HgRuZr2 (space group No. 123) by r²SCAN → lowest optical-branch frequency at the BZ center (negative for an imaginary mode) 77.13 cm-1
NiSrSi2 (space group No. 166) by GGA-PBEsol → electronic DOS in a window of about ±0.2 eV centered on the Fermi energy 0.324 states/eV per atom, mean Fermi velocity ⟨v_F⟩ 6.279 10⁵ m/s, G_Hill 51.92 GPa, modulus of elasticity (Hill average) 129.9 GPa, elastic modulus C11 198.3 GPa, elastic modulus C12 71.16 GPa
Pt3Ti (space group No. 139) by r²SCAN (remark: without LO-TO splitting) → highest optical phonon frequency at Γ 185 cm-1
ordered Sr0.5Ca1.5Zn (space group No. 99) by PET-MAD-S 1.6 (machine-learned potential) → mean atomic volume 32 Å^3/atom
Pt (space group No. 194) by optB88-vdW → mean atomic volume 16 Å^3/atom [expt.: Pt (Fm-3m): volume = 15.08 Å³/atom (diffraction)]
Zn2Be2CdSe5 (space group No. 160) by GGA-PBEsol → effective mass of electrons 0.13 m₀
Al4NbLa (space group No. 216) by GGA-PBEsol → E_f -0.2 eV per atom
AlZnLiSc (space group No. 216) by GGA-PBEsol → lowest optical-branch frequency at the BZ center (negative for an imaginary mode) 198.0 cm-1, EPC constant λ 0.312, conduction-electron mean free path at 300 K 7.128 nm
ordered Sn0.5Ge0.5 (space group No. 12), pressurized to 2 GPa by r²SCAN+rVV10 → electronic DOS in a window of about ±0.2 eV centered on the Fermi energy 0.009 states/eV per atom
Ca2P (space group I41/amd) by GAM → electronic DOS in a window of about ±0.2 eV centered on the Fermi energy 0.953 states/eV per atom
MgYPd2 (space group Fm-3m) by r²SCAN → elastic modulus C44 24.69 GPa, isotropic Poisson ratio (VRH) 0.387, polycrystalline longitudinal sound velocity 4.231 km s⁻¹, aggregate shear-wave velocity V_S 1.819 km s⁻¹, Debye temperature derived from elastic moduli 229.5 K
GaAl3As3Sb (space group P3m1), +2.4% biaxial strain in the (0001) plane, other dimensions held by PET-MAD-S 1.6 (machine-learned potential) → lowest optical-branch frequency at the BZ center (negative for an imaginary mode) 48.76 cm-1
Mn2V (space group No. 139) by WC → electronic DOS in a window of about ±0.2 eV centered on the Fermi energy 1.155 states/eV per atom, mean Fermi velocity ⟨v_F⟩ 3.139 10⁵ m/s
ordered LiIn0.5Ga0.5S2 (space group No. 82) by optB88-vdW (remark: doubtful: it includes the strain energy of another functional's geometry) → E_f -1.1 eV per atom
CdAs2 (space group No. 98) by AM05 → mean atomic volume 25 Å^3/atom
GeAs (space group No. 12) by rVV10 → electronic DOS in a window of about ±0.4 eV centered on the Fermi energy 0.100 states/eV per atom